DFT results

[WC] cubic Nb₄CN₃ in Pm-3m, cubic: density of states within about 0.4 eV of the Fermi energy = 0.464 states/eV per atom
[MACE-MPA-0 (machine-learned potential)] cubic AgLi₃ in Fm-3m, cubic, neutral lithium vacancy (next to 8 Li), in the silver-rich limit, using a cell of 32 atoms: E_f = 0.17 eV
[PBEsol] orthorhombic NbTiSi₄ in Amm2, orthorhombic, germanium at the silicon position (site 4 of 4), 25% Ge-doped: density of states within about 0.4 eV of the Fermi energy = 0.424 states/eV per atom
[PBE] full-Heusler FeCo₂Si, germanium at the silicon position, 25% Ge-doped (remark: doubtful): density of states within about 0.4 eV of the Fermi energy = 0.661 states/eV per atom, spin polarization around the Fermi energy = -41.01 %
[PET-OMAD-S (machine-learned potential)] InGaAl5PAs6 in Cm: bulk modulus B_0 = 67 GPa
[PBEsol] orthorhombic MoWVSi₆(100) surface in Fmm2, orthorhombic, t_film = 9.0 Å: mean nearest-neighbour (NN) spacing = 2.521 Å, slab thickness between the outermost nuclei = 6.820 Å, shortest nearest-neighbor distance = 2.490 Å
[PET-OMat-S (machine-learned potential)] trigonal Hg₂Cd₄SeS₅ in P3m1, trigonal: bulk modulus B_0 = 50 GPa
[PET-OMat-S (machine-learned potential)] Hf4TlSn2 in Cmmm: polycrystalline shear modulus in the Voigt-Reuss-Hill approximation = 51.25 GPa, VRH Young's modulus = 132.0 GPa, max. Γ phonon freq. (computed cell) = 227.5 cm-1, energy relative to the composition-weighted average of Hf₄Tl₃ and Hf₄Sn₃ in their P6/mmm forms = -11.65 meV atom⁻¹
[PBE] BaSrCuO3 in Imm2, (010) surface, 6.0 Å film: density of states within about 0.2 eV of the Fermi energy = 0.334 states/eV per atom
[PBE] Mg5Al3 in Amm2: density of states within about 0.4 eV of the Fermi energy = 0.431 states/eV per atom
[PBE] tetragonal Fe₂LaSi₂ in I4/mmm, tetragonal: a = 4.054 Å, c lattice constant = 9.919 Å, crystal density = 6.250 g cm⁻³, mean nearest-neighbour (NN) spacing = 2.466 Å, shortest nearest-neighbor distance = 2.282 Å; vs observed: a = 4.059, c = 10.163 Å (powder X-ray diffraction)
[PBEsol] trigonal ordered Ga₂.₅Al₀.₅N₂As in P3m1, trigonal, selenium at the nitrogen position (site 2 of 4), 1 of 12 replaced: substitution energy = 0.55 eV
[PBE] tetragonal ordered Ge₀.₅Si₂.₅N₄ in I-4, tetragonal, bismuth at the silicon position (site 2 of 2), 1 of 20 replaced: a = 6.587 Å, c lattice constant = 6.690 Å, mean distance between the dopant and its 4 nearest neighbours = 2.186 Å, per-atom volume change ΔV/V_0 = 3.061 %
[LDA] orthorhombic WTaCN in Pmm2, orthorhombic: density of states within about 0.4 eV of the Fermi energy = 0.105 states/eV per atom
[LDA] tetragonal Pb₃SSeTe(110) surface in I4mm, tetragonal, t_film = 9.3 Å: electron affinity (EA) = 4.04 eV
[r2SCAN] trigonal Al₃In₃P₃Sb₂As(10-10) surface in P31m, trigonal, t_film = 6.3 Å: valence band maximum below the vacuum level = 5.36 eV